According to r2SCAN+rVV10, O$_{8}$Ru$_{3}$W (No. 10) (+1.5% biaxial strain in the (001) plane) (remark: doubtful: the average over energy may be far from the value at the Fermi level itself, and can even change the other way) has an electronic DOS in a window of about ±0.4 eV centered on the Fermi energy of 0.532 states/eV per atom.
According to PET-OMat-S (machine-learned potential), BaCaZr2O6 (Imm2) (-0.75% uniaxial strain along [100]) has an atomic volume of 14.2 Å^3/atom.
According to MACE-MPA-0 (machine-learned potential), AlGaMg$_{3}$O$_{6}$ (No. 160) (+1.5% uniaxial strain along [0001]) has an energy difference ΔE with respect to the unstrained lattice of 1.668 meV/atom and a uniaxial stress σ (positive in tension) of 3.165 GPa.
According to SevenNet-0 (machine-learned potential), zinc tin trioxide (ZnSnO$_{3}$) (No. 155) (remark: without LO-TO splitting) has a maximum zone-center phonon frequency (no LO-TO splitting) of 617 cm⁻¹.
At the PET-OMAD-S (machine-learned potential) level, Ga$_{2}$MgP$_{2}$ (No. 194) shows a formation enthalpy of -0.39 eV per atom.
According to PET-OMat-S (machine-learned potential), AuNiSb$_{2}$ (No. 164) has a formation enthalpy of -0.18 eV per atom.
According to PBEsol, B$_{2}$Co$_{2}$FeNi (No. 42) (-2% biaxial strain in the (100) plane) has an atomic volume of 8.3 Å^3/atom.
At the PBE level, spinel cobalt(II,III) sulfide (+2% biaxial strain in the (001) plane) shows an atomic volume of 14.6 Å^3/atom. Experiment gives unstrained Co3S4 (Fd-3m) a volume of 14.91 Å³/atom (diffraction).
According to PBE, perovskite-type rubidium niobate (No. 38) has an average high-frequency dielectric constant of 5.298 and a polarization-averaged long-wavelength refractive index of 2.302.
According to PBE, Ga$_{3}$O$_{6}$Sc (No. 146) (+1.5% uniaxial strain along [11-20]) has an atomic volume of 10.6 Å^3/atom.
According to MACE-MPA-0 (machine-learned potential), CuCNSe (R3m) has an atomic volume of 19.8 Å^3/atom.
According to HSE06@PBE, β-Y2Si2O7 (C2/m) (+1% uniaxial strain along [001]) has a computed bandgap energy of 6.67 eV.
According to PBEsol, KLuMgN$_{2}$ (No. 115) (at 3 GPa) has an atomic volume of 19.0 Å^3/atom.
According to PBE, a two-dimensional (2D) nanosheet of GeSSe (on the lattice of SnSSe) (remark: doubtful) has an effective mass of electrons of 0.33 mₑ.
According to r²SCAN, Ge$_{2}$Sc$_{2}$Se$_{5}$ (No. 164) (on the lattice of Ge2Ga2Se5) has a computed bandgap energy of 0.84 eV.
At the SevenNet-0 (machine-learned potential) level, Fe4Ni (R-3m) shows a bulk modulus B$_{0}$ of 156 GPa. When Fe0.8Ni0.2 (alloy, ε (hcp), P63/mmc) is measured, the bulk modulus is 171.8 GPa (high-pressure phase, extrapolated to zero pressure, diamond-anvil XRD).
At the PBEsol level, In4Al2P3Sb3 (P3m1) (+2.25% uniaxial strain along [0001]) shows an energy difference ΔE with respect to the unstrained lattice of 4.028 meV/atom and a uniaxial stress σ (positive in tension) of 2.067 GPa.
According to PBE+D3(BJ), NbNBr (P3m1) has a formation enthalpy of -0.74 eV per atom.
According to PBE, barium nitridoborate (Ba$_{3}$B$_{2}$N$_{4}$) (No. 19) (+2.4% biaxial strain in the (001) plane) (remark: doubtful) has a hole conductivity effective mass (directional harmonic mean) of 4.631 mₑ.
According to r²SCAN, Sc4Al3N7 (R-3m) (R-3m order with 29% unlike pairs) has an atomic volume of 10.1 Å^3/atom.
At the PET-OMat-S (machine-learned potential) level, CrMo$_{4}$N$_{6}$Zr (No. 156) shows a bulk modulus B$_{0}$ of 288 GPa.
According to SCAN, LaBi2FeO6 (R3) has a largest on-site spin moment of 4.086 Bohr magnetons.
At the EAM (force field) level, NiAgAl2 (R-3m) (remark: doubtful: it relaxed to a cell whose proportions differ from the given one's by over 8%) shows an atomic volume of 15.5 Å^3/atom.
According to LDA, Ga2AlAsSb2 (P3m1) has an atomic volume of 26.1 Å^3/atom.
At the SevenNet-l3i5 (machine-learned potential) level, BiGa$_{2}$LuO$_{6}$ (No. 164) shows a single-crystal elastic constant C44 of 90.05 GPa.
At the MACE-MPA-0 (machine-learned potential) level, CaHgBi (P-62m) shows a softest optical mode frequency at q = 0 (negative if unstable) of -26.76 cm⁻¹.
At the PET-OMat-S (machine-learned potential) level, ordered Ga$_{0.8}$Al$_{0.2}$P (No. 44) (-0.5% biaxial strain in the (010) plane) shows an energy difference ΔE with respect to the unstrained lattice of 0.582 meV/atom and an average in-plane stress (σ$_{xx}$ + σ$_{yy}$)/2 (tensile > 0) of -0.876 GPa.
According to PBEsol, Ge$_{4}$Pd$_{3}$Pt (No. 6) (-2% biaxial strain in the (001) plane) has a computed bandgap energy of 0.00 eV.
At the PBEsol level, hafnium(IV) selenide (HfSe$_{2}$) (No. 14) (+1% biaxial strain in the (100) plane) shows a computed min. direct gap of 0.842 eV. Measurements on unstrained HfSe2 (1T, P-3m1) find a smallest direct gap of 2.02 eV (reflectivity).
According to B3LYP, titanium(IV) oxide (TiO$_{2}$) (No. 180) has a computed min. direct gap of 5.200 eV. Experiment gives TiO2 (anatase, I41/amd) a smallest direct gap of 3.98 eV (experiment quoted from earlier work).
According to Stillinger-Weber (force field), Zn4SSe2Te (P3m1) (+1.6% biaxial strain in the (0001) plane) has an energy difference ΔE with respect to the unstrained lattice of 6.429 meV/atom and an average in-plane stress (σ$_{xx}$ + σ$_{yy}$)/2 (tensile > 0) of 2.658 GPa.
At the PBE level, a sheet of ZrS2 shows a valence band maximum below the vacuum level of 6.45 eV.